First-principles data

formula; space group; system; measured; functional; remark; result
the gas-phase dissociative electron attachment e⁻ + MoMeF2 → MoF2 + CH3⁻; -; -; -; B2GP-PLYP-D3(BJ)//ωB97X-D3(BJ); not checked against measurements; thermochemical threshold Eth(0 K) 2.66 eV
amorphous gallium-zinc oxide (1:1 Ga:Zn); -; "Ga atom (bonded to 4 O; 3.09 Å from the defect) at an O vacancy holding one H (charge -1; as H on metal; the missing O was bonded to 2 Ga and 2 Zn; nearest metals Ga at 1.3 Å, Zn at 1.8 Å, Zn at 2.1 Å, Zn at 3.2 Å and Zn at 3.4 Å)"; -; r2SCAN; "not checked against measurements; a learned potential made the glass; metals trap two of the electrons, and in HSE06 such forms are almost never as stable as charge +1; without the cell's charged background, about 0.2 eV higher per unit of positive charge; with the core hole its sign may differ"; "initial-state ΔBE(Ga 1s) vs. the Ga mean in the defect-free film -0.22 eV; Ga 1s binding energy shift in the initial-state approximation, relative to the same atom without the defect -0.31 eV"
gas-phase dissociation SeH(tBu)⁻ (in loosely held pieces) → SeH + tBu⁻; -; -; -; ωB97M-V//ωB97X-D3(BJ); "not checked against measurements; the ion is at best metastable"; energy change on dissociation at 0 K 2.47 eV
gaseous In(NMe2)3⁻; -; doublet, anion of: tris(dimethylamido)indium; -; ωB97X-D3(BJ); -; zero-point vibrational energy 6.569 eV
orthorhombic Sc3P; No. 62; r2SCAN structure, axes c < a < b; -; HSE06; -; "specific Sharvin conductance, (001) plane 0.0722 ×10¹⁵ S/m²; specific Sharvin conductance, (100) plane 0.0746 ×10¹⁵ S/m²; specific Sharvin conductance, (010) plane 0.130 ×10¹⁵ S/m²; specific Sharvin conductance, (110) plane 0.102 ×10¹⁵ S/m²; specific Sharvin conductance, (101) plane 0.0772 ×10¹⁵ S/m²; specific Sharvin conductance, (011) plane 0.0998 ×10¹⁵ S/m²"
single V atom on freestanding pristine monolayer GaS; -; at its deepest site; -; r2SCAN+rVV10; -; "vertical distance from the sheet midplane 0.00 angstrom; q_Bader(V) 0.69 e; Hirshfeld spin population of V, N↑ − N↓ 2.89 μB; total spin magnetic moment 5 μB; minimum V–S distance 2.39 angstrom; minimum V–Ga distance 2.56 angstrom"
gas-phase dissociation Sn(allyl)⁺ → Sn + allyl⁺; -; -; -; ωB97M-V//ωB97X-D3(BJ); "not checked against measurements; an atom's spin-orbit lowering may be too small"; energy change on dissociation at 0 K 3.67 eV
orthorhombic MoPt2; No. 71; axes a < b < c; a = 2.765, b = 3.938, c = 8.296 Å (diffraction, on the paper's own axes); r2SCAN; the lattice has imaginary phonons at 295 K in one or more functionals; "cell length a 2.760 angstrom; lattice parameter b 3.954 angstrom; length of lattice vector c 8.308 angstrom"